Computed values

Compound, Symmetry, Functional, Average volume per atom [A^3/atom], observed
Hf₅P₁₀U₄, "P1̄, no. 2", DFT (r2SCAN), 20.7, -
Ba₂SnTe₃, "P2₁/c, no. 14", hybrid DFT (HSE06), 41.9, -
N₈W₅, "P6₃/mmc, no. 194", DFT (r2SCAN), 11.1, -
O₅Sc₂V, "Cmcm, no. 63", hybrid DFT (HSE06), 12.2, "O5Sc2V (I-4): volume = 11.08 Å³/atom (296 K, diffraction)"
Dy2Ru2GaSi3, P21/m, DFT (r2SCAN), 17.8, -
Mg₃N₂Ti₄, "P6₃/mmc, no. 194", DFT (r2SCAN), 15.4, -
BiCs₂S₃Tl, "Pnma, no. 62", r2SCAN+rVV10, 36.8, -
CsF₈Ga₄H₃O₄, "Cm, no. 8", DFT (r2SCAN), 13.2, -